DFT results

## NbCrAlC [P63mc]
LDA results
lattice parameter along the a axis: 2.957 angstrom
c: 13.06 angstrom
mass per unit volume: 6.173 g cm⁻³
mean nearest-neighbour (NN) spacing: 2.172 angstrom
mean Nb–neighbor distance (3 nearest neighbors): 2.154 angstrom

## tetragonal BaTiO3 [P4mm]
rigid-ion Morse (force field) results
remark: doubtful
mean atomic volume: 12.8 Å3/atom
measured: volume = 12.81 Å³/atom (298 K, diffraction)

## ordered GaSe0.5S0.5, two-dimensional structure, two layers, parallel, S over Ga
PBE+D3(BJ) results
lattice parameter along the a axis: 3.681 angstrom
mean nearest-neighbour (NN) spacing: 2.410 angstrom
thickness d from the bottommost to the topmost atom: 12.53 angstrom
interlayer separation d (center to center): 7.804 angstrom

## ordered Zr0.5Ti0.5Cl4 [No. 3], 1 + 1 superlattice
vdW-DF-cx results
remark: doubtful: it includes the strain energy of another functional's geometry
enthalpy of formation: -1.84 eV atom⁻¹